Compound & Symmetry & Case & Functional & Remark & Result & expt. \\
\hline
CaAl2Si2-type BaCd$_2$As$_2$ & - & - & HSE06@PBE & - & calculated direct band gap 0.807 eV & band gap 0.73 eV (powder, photoluminescence) \\
Au & Fm-3m & (111) surface, 11.8 Å film & r2SCAN+D3(BJ) & - & E$_{vac}$ − E$_F$ 5.19 eV & work function 5.31 eV ((111) face) \\
zinc tin phosphide & Fdd2, No. 43 & - & DFT (PBEsol) & - & atomic volume 22.3 Å3/atom & - \\
Ba$_2$H$_3$NO$_6$ & P-62m, No. 189 & - & PBE+D3(BJ) & - & E$_f$ -1.62 eV atom⁻¹ & - \\
B1 sodium fluoride & - & - & HSE06@PBE & - & calculated direct band gap 8.495 eV & band gap 11.6 eV (NaCl structure) \\
AlPb & C2/m, No. 12 & (100) slab, slab thickness = 5.3 Å & EAM (force field) & - & surface energy per unit area 0.50 J/m^2 & - \\
Ir7Pt & Cmmm & Ga substituting for Pt, 1 in 4 & DFT (r2SCAN) & - & energy of substitution -0.83 eV & - \\
ordered Si$_{0.5}$Ge$_{0.25}$Sn$_{0.25}$ & P3m1, No. 156 & neutral point defect H$_{i}$, simulation box of 36 atoms & DFT (PBE) & - & largest displacement of a host atom 0.478 Å & - \\
w-aluminum nitride & - & - & DFT (PBE) & - & calculated direct band gap 4.165 eV & band gap 6.1 eV (direct) \\
lead sulfite & P2$_1$/m, No. 11 & (010) slab, slab thickness = 8.0 Å & DFT (PBEsol) & - & electron affinity 3.47 eV & - \\
ordered Hf$_{0.5}$Ti$_{0.5}$O$_2$ & C2, No. 5 & (100) slab, slab thickness = 9.7 Å & r2SCAN+rVV10 & - & calculated direct band gap 3.505 eV & - \\
Rb$_2$MnS$_2$ & Ibam, No. 72 & neutral point defect V$_{Mn}$, simulation box of 30 atoms & r2SCAN+rVV10 & not the ground state & net spin magnetisation per cell 23 μB; maximum atom-resolved spin moment 4.129 μB & - \\
SnSSe & Cm, No. 8 & free-standing 2D crystal, 1-layer-thick film & PBE+D3(BJ) & - & calculated VBM–CBM gap 0.88 eV & SnSSe (alloy, P-3m1): band gap 1.59 eV (nanostructure, diffuse reflectance) \\
Mg$_2$SnZn$_3$S$_3$Se$_3$ & P31m, No. 157 & - & DFT (PBE) & - & electron effective mass m* 0.43 m_0 & - \\
ordered Mg$_{0.4}$Cd$_{0.2}$Hg$_{0.4}$S$_{0.4}$Te$_{0.6}$ & Cm, No. 8 & (010) slab, slab thickness = 8.7 Å & hybrid DFT (HSE06) & - & ionization potential (IP) 6.13 eV & - \\
ordered Ga$_{0.5}$Al$_{0.5}$P$_{0.5}$Sb$_{0.5}$ & R3m, No. 160 & - & DFT (PBEsol) & - & atomic volume 24.5 Å3/atom & - \\
CdI2-type hafnium disulfide & - & point defect N$_{S}$, 1/18 substitution & r2SCAN+D3(BJ) & doubtful & energy of substitution 1.86 eV & - \\
ordered In$_{0.5}$GaAl$_{0.5}$O$_3$ & R3, No. 146 & neutral point defect Ga$_{In}$, 40-atom supercell, elemental reference states & PBEsol+D3 & doubtful: it includes the strain energy of another functional's geometry & ΔE$_f$ -0.79 eV & - \\
H5AsP2O10 & P-1 & - & r2SCAN+D3(BJ) & - & electron effective mass m* 0.93 m_0 & - \\
LiMoC$_2$ & R-3m, No. 166 & (11-20) slab, slab thickness = 9.2 Å & DFT (r2SCAN) & - & DOS near E$_F$ (about ±0.2 eV) 0.380 states/eV per atom & - \\
full-Heusler TiAlRu$_2$ & - & (110) slab, slab thickness = 8.5 Å & DFT (PBEsol) & - & DOS near E$_F$ (about ±0.2 eV) 0.698 states/eV per atom & - \\
ScAl$_5$N$_6$ & R3, No. 146 & neutral point defect V$_{N}$ (site 2 of 4), 24-atom supercell, elemental reference states & DFT (LDA) & - & ΔE$_f$ 5.46 eV & - \\
As$_2$SSeBr$_2$ & P2$_1$/m, No. 11 & - & PBE+D3(BJ) & - & atomic volume 24.5 Å3/atom & - \\
shandite Ni$_3$Sn$_2$S$_2$ & - & - & DFT (PBE) & doubtful & DOS near E$_F$ (about ±0.4 eV) 0.488 states/eV per atom & - \\
Ir2P & Fm-3m & (111) surface, 6.5 Å film & rev-vdW-DF2 & doubtful: it includes the strain energy of another functional's geometry & surface energy per unit area 2.18 J/m^2 & - \\
theta-tantalum nitride & P-6m2, No. 187 & neutral point defect V$_{Ta}$, simulation box of 36 atoms & DFT (PBEsol) & - & average outward movement of the atoms coordinating the defect site 0.101 Å; largest displacement of a host atom 0.151 Å & - \\
cubic SrF2 & Fm-3m & (111) surface, 16.9 Å film & rSCAN & - & ionization potential (IP) 8.16 eV & SrF2 (Fm-3m): ionisation energy 10.96 eV (printed as work function, Fermi energy plus half the gap) \\
ordered Hg$_{0.5}$Mg$_{0.5}$Te & R3m, No. 160 & - & DFT (r2SCAN) & - & a 4.624 Å; lattice parameter c 22.43 Å; D$_{calc}$ 5.757 g cm⁻³; average nearest-neighbor distance 2.813 Å; separation of the closest pair of atoms 2.800 Å & - \\
Ca2CuO2Cl2 & I4/mmm & (100) surface, 9.6 Å film & DFT (PBEsol) & - & average nearest-neighbor distance 2.275 Å; vertical distance between the film's topmost and bottommost nuclei 7.812 Å; separation of the closest pair of atoms 1.905 Å & - \\
AlIn2Ga3As6 & P31m & (10-10) surface, 6.1 Å film & HSE06@PBE & - & calculated VBM–CBM gap 1.37 eV & - \\
CdCl2 & R-3m & sheet, 2 layers & PBEsol+D3 & - & calculated direct band gap 3.720 eV & bulk CdCl2 (R-3m): band gap 6.4 eV (single crystal, near-normal-incidence reflectance) \\
In2GaAlN4 & I-4 & As substituting for In (site 2 of 2), 1 in 8 & DFT (PBE) & - & calculated largest gap near E$_F$ 0.586 eV; calculated E$_{LUMO}$ − E$_{HOMO}$ 0.000 eV & - \\